| Crystal | Symmetry | Functional | Result | observed |
|---|---|---|---|---|
| Au3CuSn4 | P-3m1 | PET-OMat-S (machine-learned potential) | elastic constant C44 25.06 GPa; Poisson's ratio (Hill average) 0.354; longitudinal speed of sound in a polycrystal 3.146 km/s; transverse speed of sound in a polycrystal 1.493 km/s; elastic Debye temperature 176.5 K | - |
| BiF3 | Pm-3m | DFT-PBE | elastic constant C44 6.72 GPa; Poisson's ratio (Hill average) 0.341 | - |
| AuCu3-type LuGa3 | - | rev-vdW-DF2 | elastic constant C44 39.65 GPa; Poisson's ratio (Hill average) 0.268; longitudinal speed of sound in a polycrystal 3.757 km/s; transverse speed of sound in a polycrystal 2.116 km/s; elastic Debye temperature 266.1 K | Debye temperature = 232 K (cubic AuCu3-type, single crystal, calorimetric, specific heat) |
| Ru | Fm-3m | DFT (LDA) | elastic constant C44 270.0 GPa; Poisson's ratio (Hill average) 0.265; longitudinal speed of sound in a polycrystal 7.054 km/s; transverse speed of sound in a polycrystal 3.987 km/s; elastic Debye temperature 559.6 K | Ru (hcp, P63/mmc): Poisson's ratio = 0.25, longitudinal speed of sound = 6530 m/s (293 K), transverse speed of sound = 3.74 km/s; Ru (hexagonal, P63/mmc): Debye temperature = 600 K |
| antifluorite Li2Se | - | r2SCAN+D3(BJ) | elastic constant C44 31.42 GPa; Poisson's ratio (Hill average) 0.186; longitudinal speed of sound in a polycrystal 5.091 km/s; transverse speed of sound in a polycrystal 3.161 km/s; elastic Debye temperature 399.4 K | - |
| GaH2F | P4/mmm | PET-MAD-S 1.6 (machine-learned potential) | elastic constant C44 29.25 GPa; Poisson's ratio (Hill average) 0.229; longitudinal speed of sound in a polycrystal 6.454 km/s; transverse speed of sound in a polycrystal 3.826 km/s; elastic Debye temperature 562.3 K | - |
| ordered CdS0.75Te0.25 | P3m1 | DFT-PBEsol | elastic constant C44 12.73 GPa; Poisson's ratio (Hill average) 0.371; longitudinal speed of sound in a polycrystal 3.793 km/s; transverse speed of sound in a polycrystal 1.715 km/s; elastic Debye temperature 192.0 K | - |
| MnFe2Co | P-6m2 | MACE-MPA-0 (machine-learned potential) | elastic constant C44 51.97 GPa; Poisson's ratio (Hill average) 0.308; longitudinal speed of sound in a polycrystal 5.329 km/s; transverse speed of sound in a polycrystal 2.806 km/s; elastic Debye temperature 420.1 K | - |
| Ca2ZnH6 | I4/mmm | PET-OMAD-S (machine-learned potential) | elastic constant C44 38.38 GPa; Poisson's ratio (Hill average) 0.221; longitudinal speed of sound in a polycrystal 5.812 km/s; transverse speed of sound in a polycrystal 3.477 km/s; elastic Debye temperature 538.6 K | - |
| TaNbMoP3 | R3 | SevenNet-0 (machine-learned potential) | elastic constant C44 94.93 GPa; Poisson's ratio (Hill average) 0.328; longitudinal speed of sound in a polycrystal 5.856 km/s; transverse speed of sound in a polycrystal 2.962 km/s; elastic Debye temperature 396.2 K | - |
| CuCo4Ni3 | P-4m2 | MACE-MPA-0 (machine-learned potential) | elastic constant C44 139.0 GPa; Poisson's ratio (Hill average) 0.281; longitudinal speed of sound in a polycrystal 6.201 km/s; transverse speed of sound in a polycrystal 3.425 km/s; elastic Debye temperature 509.4 K | - |
| ordered AlTe0.5S0.5 | R-3m | PET-OMat-S (machine-learned potential) | elastic constant C44 27.17 GPa; Poisson's ratio (Hill average) 0.299; longitudinal speed of sound in a polycrystal 4.556 km/s; transverse speed of sound in a polycrystal 2.437 km/s; elastic Debye temperature 292.5 K | - |